Simulation summary

| Formula | Symmetry | Case | measured | Method | Remark | Formation energy per atom [eV per atom] |
|---|---|---|---|---|---|---|
| Fe2CoNiB4 | Pm | superlattice period 1 + 1 | - | r2SCAN | doubtful: it includes the strain energy of another functional's geometry | -0.2 |
| Pb3CdTe2Se2 | Cm | 1 + 1 superlattice | - | MACE-MPA-0 (machine-learned potential) | - | -0.5 |
| ordered Sn0.5Ge0.5Se2 | I-4 | - | - | r2SCAN+rVV10 | doubtful: it includes the strain energy of another functional's geometry | -0.3 |
| ordered Sn0.5Ge0.5Se0.25S0.25Te0.5 | P4mm | superlattice period 2 + 2 | - | LDA | doubtful: it includes the strain energy of another functional's geometry | -0.2 |
| AlInMnNi | P4mm | superlattice period 1 + 1 | - | PET-OMat-S (machine-learned potential) | - | -0.2 |
| ZrS2 | - | free-standing 2D crystal | - | PBE+D3(BJ) | - | -1.6 |
| MnCrN2F2 | Cmmm | superlattice period 1 + 1 | - | PBEsol | - | -1.0 |
| CoNiGeSi | Pmm2 | - | - | optB88-vdW | doubtful: it includes the strain energy of another functional's geometry | -0.1 |
| ordered GeTe0.5S1.5 | C2 | - | - | PBE | - | -0.2 |
| SnGe | R-3m | - | - | PET-OMAD-S (machine-learned potential) | - | 0.1 |
| C15 YIr2 | Fd-3m | - | formation enthalpy -178 kJ/mol (give or take 0.029, by direct-synthesis calorimetry) | PBE | doubtful: it includes the strain energy of another functional's geometry | -0.8 |
| CoTe2 | - | sheet | - | PW91 | doubtful: it includes the strain energy of another functional's geometry | -0.1 |
| ZrSnSe2S2 | Pm | superlattice period 1 + 1 | - | PBE+D3(BJ) | - | -0.9 |
| MnCdPI | P3m1 | - | - | PBE | - | -0.1 |
| InSe | - | free-standing 2D crystal | - | PET-OMAD-S (machine-learned potential) | doubtful: it includes the strain energy of another functional's geometry | -0.5 |
| ordered GaP0.5Sb0.25As0.25 | Cm | superlattice period 1 + 1 | - | PBEsol | - | -0.2 |
| WMoS4 | P-6m2 | - | - | PBE+D3(BJ) | - | -1.0 |
| HfTiCN | P3m1 | - | - | PBEsol | doubtful: it includes the strain energy of another functional's geometry | -1.3 |
| MgCl2 | - | sheet | - | PBE+D4 | - | -2.0 |
| Co2NiPdSi3Ge | Pm | 1 + 1 superlattice | - | r2SCAN | doubtful: it includes the strain energy of another functional's geometry | -0.4 |
| ZrTiN | Pmn21 | - | - | vdW-DF-cx | - | -1.6 |
| ZrNbCN | P4mm | superlattice period 2 + 2 | - | PBE | - | -1.1 |
| ordered In0.5Ga0.5P0.5Sb0.5 | P3m1 | - | - | LDA | - | -0.1 |
| ordered PtSe0.5S0.5Te | P3m1 | superlattice period 1 + 1 | - | LDA | doubtful: it includes the strain energy of another functional's geometry | -0.4 |
| AgInTe2 | I-42d | - | formation enthalpy -123 kJ/mol | LDA | - | -0.2 |
| SnPbGeSi | Pmm2 | superlattice period 1 + 1 | - | PBEsol | - | 0.2 |
| HfTiGe2 | Amm2 | - | - | rev-vdW-DF2 | - | -0.5 |
| Pd3CoS2Te2 | P3m1 | - | - | PET-OMat-S (machine-learned potential) | - | -0.2 |
| Pd2Fe2CoPtNi2 | Pmmm | superlattice period 2 + 2 | - | MACE-MPA-0 (machine-learned potential) | - | -0.1 |
| NaAgSe | P4/nmm | superlattice period 1 + 1 | - | PBEsol+D3(BJ) | - | -0.5 |
| Ni4GaGeAl2 | P4/mmm | superlattice period 1 + 1 | - | r2SCAN | doubtful: it includes the strain energy of another functional's geometry | -0.4 |
| NbMoSSe3 | Pmm2 | - | - | PBE | doubtful: it includes the strain energy of another functional's geometry | -0.8 |